Simulation summary

crystal  symmetry  case  functional  remark  result  experiment
half-Heusler MnNiSb  -  -  DFT-PBEsol  without LO-TO splitting  top zone-centre optical mode 238 1/cm  -
CdCuS2  R3m  -  DFT-PBE  -  N(E) within ~0.2 eV of E_F 0.595 states/eV per atom; average band velocity magnitude at E_F 3.646 10⁵ m/s  -
C4 Mo1 Nb1 Ti2  P2/m, No. 10  at the lattice parameters of Ti2HfMoC4  LAK  -  calculated band gap E_g 0.00 eV  -
Ca1 Ir1 O1 S2  Cmcm, No. 63  pressurized to 5 GPa  MACE-MPA-0+D3(BJ) (machine-learned potential)  -  cell volume per atom 15.1 Å³/atom  -
Ge3Si2C  P3m1  -0.5% biaxial strain in the (0001) plane  SCAN  -  calculated band gap E_g 0.00 eV  -
Ge3 Hf2 N8 Zr1  P1, No. 1  -  HSE06@PBE  -  calculated band gap E_g 3.41 eV  -
Cu2InAlO4  C2/m  +1% biaxial strain in the (010) plane  PBE+U+D3  doubtful  directional harmonic mean hole mass ⟨1/m_h*⟩⁻¹ 2.529 m₀  -
O4 Si1 Sn1  C2221, No. 20  -  MACE-MPA-0 (machine-learned potential)  -  G_VRH 19.84 GPa; Hill Young's modulus E_H 44.29 GPa; highest zone-center phonon frequency of the computed cell 990.0 1/cm  -
Zr3GeO8  I-42m  -2% uniaxial strain along [110]  DFT-PBE  -  lattice parameter a 5.017 angstrom; cell parameter along the c axis 10.62 angstrom; calculated density 5.899 g cm⁻³; average nearest-neighbor distance 1.952 angstrom; shortest bond length from O to its first coordination sphere 1.786 angstrom; longest center-to-vertex distance in the O coordination polyhedron 2.204 angstrom  unstrained Zr3GeO8 (I-42m): a = 5.005, c = 10.452 Å (diffraction)
Al1 O3 Y1  R-3, No. 148  pressurized to 8 GPa  HSE06@PBE  -  calculated direct gap E_g,dir 6.817 eV  -
Ga1 In1 P1 Sb1  Pmm2, No. 25  at the lattice parameters of InGaAsSb  PET-OMat-S (machine-learned potential)  -  incompressibility 38 GPa  -
Cd1 S2 Zn1  P-4m2, No. 115  -  DFT (r2SCAN)  -  static k value 9.0  -
Cl1 Li1  P63mc, No. 186  -  DFT (r2SCAN)  -  calculated density 1.737 g cm⁻³; average nearest-neighbor distance 2.360 angstrom; lattice parameter a 3.883 angstrom; cell parameter along the c axis 6.206 angstrom; mean Li-site bond distance (CN = 4) 2.361 angstrom  Cl1 Li1 (Fm-3m): density = 2.07 g/cm³ (theoretical density); Cl1 Li1 (P63mc): a = 3.852, c = 6.118 Å (film, 223 K, powder X-ray diffraction)
S1 Se1 Sn1  -  sheet  HSE06@PBE  -  calculated band gap E_g 1.54 eV  -
In1 N6 Sc4 Y1  Cm, No. 8  -3% strain applied along the [010] axis  DFT-PBEsol  -  directional harmonic mean hole mass ⟨1/m_h*⟩⁻¹ 0.399 m₀; strain energy per atom 11.79 meV per atom; uniaxial stress (+ tensile, − compressive) -10.80 GPa  -
C1 Ge1 Si2  P3m1, No. 156  -  DFT-PBEsol  -  minimum optical phonon frequency ω_min at the Γ point (imaginary modes negative) 100.2 1/cm  -